First-principles data

SnHfS4, two-dimensional crystal, using the SnPtS4 cell parameters
functional: GGA-PBEsol
ionization energy: 6.45 eV

NaZnHCl2 (space group Pmmm)
functional: SevenNet-0 (machine-learned potential)
formation energy: -0.96 eV/atom

PAsO4 (space group Cmcm)
functional: SevenNet-0 (machine-learned potential)
volume: 12.7 Å³/atom
experimental value: PAsO4 (Pnma): volume 12.71 Å³/atom (diffraction)

Pt4Zn3Ga3 (space group P2/m), (001) in-plane biaxial strain of +1.6%
functional: PET-OMAD-S (machine-learned potential)
volume: 16.2 Å³/atom

ZrPtS2Se2, sheet, +4.5% uniaxial strain along a shortest lattice vector, other dimensions held
functional: GGA-PBEsol
theoretical band gap: 0.67 eV

Sb2Te3, two-dimensional crystal
functional: HSE03
electron affinity: 4.15 eV

Si3CO8 (space group P1)
functional: r²SCAN
formation energy: -2.45 eV/atom

LuYAu2Bi4 (space group P4mm)
functional: GGA-PBEsol
density: 12.44 g/cm³
mean distance to the nearest neighbour: 3.080 Å
lattice constant a: 4.622 Å
lattice constant c: 9.335 Å
mean distance from the Lu site to its 12 nearest neighbours: 3.265 Å

InGaTe2 (space group R3m)
functional: r2SCAN+D4
theoretical smallest direct gap: 0.460 eV

Ag2FCl (space group P4/mmm), on the lattice of Na2FCl
functional: GGA-PBEsol
mean distance to the nearest neighbour: 2.607 Å
mean distance from the Ag site to its 6 nearest neighbours: 2.618 Å

Cu3TaSe2S2 (space group Cmm2), (001) in-plane biaxial strain of +1%
functional: LDA
volume: 20.5 Å³/atom

full-Heusler VFe2Al, (110) in-plane biaxial strain of -2%
functional: SevenNet-l3i5 (machine-learned potential)
lowest optical phonon at the zone centre (negative if imaginary): 205.1 cm⁻¹